Simulation summary

When Cu3GeTe4 [I-42m] is calculated with r2SCAN+rVV10, the volume is 25.8 Å³ per atom. When Li2Al2SiO6 [C222, No. 21] is calculated with r2SCAN meta-GGA, the volume is 12.5 Å³ per atom. We ran r2SCAN meta-GGA on Fe3Al2Ge [P63/mmc] and found that its volume is 13.1 Å³ per atom. When Fe6AlGe [P4/mmm, No. 123] is calculated with r2SCAN meta-GGA, the volume is 12.1 Å³ per atom. We ran r2SCAN meta-GGA on Fe5Al3B2 [P4/mbm, No. 127] and found that its volume is 10.7 Å³ per atom. When Zr3S4 [Amm2] is calculated with r2SCAN meta-GGA, the volume is 20.0 Å³ per atom. When SrAg3F6 [Cmmm, No. 65] is calculated with HSEsol, the volume is 16.7 Å³ per atom. We ran r2SCAN meta-GGA on hcp elemental iron [P6_3/mmc, No. 194] (spin-paired calculation) and found that its volume is 9.9 Å³ per atom. Measurements on Fe (Im-3m) find a volume of 11.78 Å³/atom (298 K, diffraction). When CsSe4 [Pbcm, No. 57] is calculated with r2SCAN+rVV10, the volume is 32.9 Å³ per atom. Measurements on it find a volume of 33.06 Å³/atom (diffraction). We ran r2SCAN+U on Li2WTcO6 [R3] and found that its volume is 10.1 Å³ per atom. We ran r2SCAN+U on copper(II) metasilicate [Pmma, No. 51] and found that its volume is 11.6 Å³ per atom. Measurements on CuSiO3 (R-3) find a volume of 15.50 Å³/atom (diffraction). We ran r2SCAN meta-GGA on Mn11Ge8 [Pnma, No. 62] and found that its volume is 14.1 Å³ per atom. When dicesium cerium hexachloride [Fm-3m, No. 225] is calculated with r2SCAN meta-GGA, the volume is 34.1 Å³ per atom. As measured, Cs2CeCl6 (P-3m1) has a volume of 32.48 Å³/atom (diffraction). We ran r2SCAN meta-GGA on magnesium difluoride [Pa-3, No. 205] and found that its volume is 10.0 Å³ per atom. As measured, MgF2 (P42/mnm) has a volume of 10.73 Å³/atom (diffraction). We ran r2SCAN+rVV10 on 1T-tin(IV) sulfide and found that its volume is 23.1 Å³ per atom. We ran DFT (PBEsol) on V3Co3Ga2 [Pn-3m] and found that its volume is 11.8 Å³ per atom. We ran r2SCAN meta-GGA on spinel MgTi2O4 (spin-paired calculation) and found that its volume is 10.8 Å³ per atom. We ran r2SCAN+U on Li2Cr4Si4O13 [P-1, No. 2] and found that its volume is 11.4 Å³ per atom. We ran HSE06 hybrid DFT on KY5S8 [C2/m, No. 12] and found that its volume is 26.9 Å³ per atom. When Pb7SnTe8 [Fm-3m, No. 225] is calculated with r2SCAN+rVV10, the volume is 33.9 Å³ per atom. When ZnAl2GeN4 [Pmn2_1, No. 31] is calculated with r2SCAN meta-GGA, the volume is 10.9 Å³ per atom. When stannite-type Cu2HgSnTe4 is calculated with r2SCAN meta-GGA, the volume is 30.2 Å³ per atom. When cubic trizinc dinitride is calculated with r2SCANh, the volume is 11.4 Å³ per atom. When stannite Cu2ZnSiTe4 [I-42m, No. 121] is calculated with r2SCAN+rVV10, the volume is 26.2 Å³ per atom. When Ti2Ni3Be [P63/mmc] is calculated with r2SCAN meta-GGA, the volume is 11.8 Å³ per atom. When LaTh2Si6 [P6/mmm, No. 191] is calculated with r2SCAN meta-GGA, the volume is 20.8 Å³ per atom. We ran HSE06+D3 on PON9 [P2_1/c, No. 14] and found that its volume is 14.3 Å³ per atom. In the lab, it shows a volume of 14.06 Å³/atom (140 K, diffraction). When L21 Co2MnAl is calculated with r2SCAN meta-GGA, the volume is 11.3 Å³ per atom. When hafnium mononitride [P6_3/mmc, No. 194] is calculated with r2SCAN meta-GGA, the volume is 11.6 Å³ per atom. As measured, HfN (Fm-3m) has a volume of 11.53 Å³/atom (diffraction). We ran r2SCAN meta-GGA on ordered NiGa0.75Al0.25 [R3, No. 146] (spin-paired calculation) and found that its volume is 12.2 Å³ per atom. We ran r2SCAN+U on CsCdBr3 [P63/mmc] and found that its volume is 35.3 Å³ per atom. When CsCdBr3 (P63mc) is measured, the volume is 34.87 Å³/atom (293 K, diffraction). We ran r2SCAN meta-GGA on Li2CaGeSe4 [I-42m, No. 121] and found that its volume is 23.1 Å³ per atom.